Compound & Symmetry & Case & Functional & Result & experiment \\
\hline
tetragonal CdSnZn₂Te₄ & I-4 & biaxially strained by -0.75% in the (001) plane & r²SCAN & atomic volume 34 Å³ per atom & - \\
trigonal PdNi₄Cu₄In₃ & P3m1 & - & BLYP & D(E) averaged from about 0.4 eV below to about 0.4 eV above EF 0.516 states/eV per atom & - \\
monoclinic LaYTa₂O₈ & C2 & +2% biaxial (001) strain at constant perpendicular cell length & HSE06@PBE & computed direct gap Eg,dir 6.157 eV & - \\
trigonal TaAlSi & P3₁12 & - & HSE06 & computed E_gap 0.0 eV & - \\
trigonal ZnMoN₂ & P-3m1 & - & GGA-PBEsol & D(E) averaged from about 0.4 eV below to about 0.4 eV above EF 0.340 states/eV per atom; relative energy E_rel (reference: P63/mmc ordering) 299.0 meV/atom & - \\
monoclinic Sn₂CdO₂I₂ & C2/m & at the lattice parameters of Pb₂CdO₂I₂ & r2SCAN+rVV10 & bulk modulus 23 GPa & - \\
Zr2GeC MAX phase & P63/mmc & - & GGA-PBEsol & formation enthalpy -0.9 eV per atom & - \\
hexagonal Na₂AgAuSe₂ & P-6m2 & - & HSE06 & minimum optical phonon frequency ω_min at the Γ point (imaginary modes negative) 31.91 cm^-1 & - \\
orthorhombic PbAg₂GeO₄ & I222 & at a pressure of 12 GPa & HSE06 & computed direct gap Eg,dir 2.639 eV; reciprocal of the direction-averaged inverse hole effective mass 0.800 m₀ & - \\
monoclinic LiNCO & Pm & - & evGW0@r2SCAN & computed E_gap 7.5 eV & - \\
tetragonal ordered TaW₀.₅Mo₂.₅ & I4/mmm & - & GGA-PBEsol & C33 472.0 GPa; C44 105.8 GPa; polycrystalline Poisson's ratio ν (Hill average) 0.304; longitudinal acoustic velocity (polycrystalline average) 5.670 km/s; aggregate shear-wave velocity VS 3.009 km/s; θD from elastic constants 398.5 K & - \\
AlB2-type CrB₂ & - & biaxially strained by -1% in the (0001) plane & HSE06 & computed E_gap 0.0 eV & unstrained CrB2 (P6/mmm): band gap = 0 eV (a metal, no gap) \\
monoclinic WNb₂Ge₂Si₄ & C2/m & - & LDA & computed E_gap 0.0 eV & - \\
monoclinic Pt₃Ni₃Ge₄ & Cm & - & AM05 & D(E) averaged from about 0.2 eV below to about 0.2 eV above EF 0.436 states/eV per atom & - \\
monoclinic MnRh₂Cu₆ & C2/m & - & PBEsol+DMFT & largest lasting magnetic moment of any d shell in the paramagnetic regime 3.499 μ_B; maximum equal-time d-shell moment 3.669 μ_B & - \\
Sc4Ir3 & R-3m & -1% uniaxial strain along [11-20] & HSE06 & atomic volume 18 Å³ per atom & - \\
monoclinic ZrSnPtSe₃Te₃ & Cm & biaxially strained by +0.8% in the (100) plane & rVV10 & D(E) averaged from about 0.4 eV below to about 0.4 eV above EF 0.309 states/eV per atom; E_strained − E_unstrained 0.972 meV/atom; mean in-plane normal stress in the tension-positive convention 0.733 GPa & - \\
C16H4Cl4N4 & P-1 & at 1.5 GPa & r2SCAN+D3(BJ) & atomic volume 11 Å³ per atom & C16H4Cl4N4 (P-1) at ambient pressure: volume = 12.89 Å³/atom (296 K, diffraction) \\
rhombohedral B₇P₃As₂Sb₂ & R3m & - & PET-MAD-S 1.6 (machine-learned potential) & G_Hill 116.3 GPa; VRH-averaged elastic modulus E 271.8 GPa; C11 301.0 GPa; C12 60.86 GPa; C13 40.94 GPa; C33 341.8 GPa & - \\
LaRuAuGa2 & P4/nmm & - & HSEsol & atomic volume 19 Å³ per atom & - \\
monoclinic WMo₂S₂Se₄ & Cm & biaxially strained by -2.4% in the (001) plane & LDA & computed E_gap 0.9 eV & - \\
monoclinic La₃Ru₂Al₃ & C2/m & - & GGA-PBEsol & atomic volume 23 Å³ per atom & - \\
cubic Lu₆Ga₂N & Fm-3m & - & HSE06 & D(E) averaged from about 0.2 eV below to about 0.2 eV above EF 0.722 states/eV per atom; G_Hill 43.95 GPa; VRH-averaged elastic modulus E 108.9 GPa; C11 118.8 GPa; C12 45.14 GPa; C44 49.46 GPa & - \\
Ge2MnTe4 & R-3m & +1.5% biaxial strain in the (0001) plane & r2SCAN+rVV10 & lattice constant a 4.057 Å; lattice parameter c 40.86 Å; density 6.078 g/cm³; mean nearest-neighbour (NN) spacing 2.777 Å; shortest Mn–neighbor distance in the first coordination shell 2.785 Å; longest Mn–X distance (X = first-shell neighbor) 2.785 Å & - \\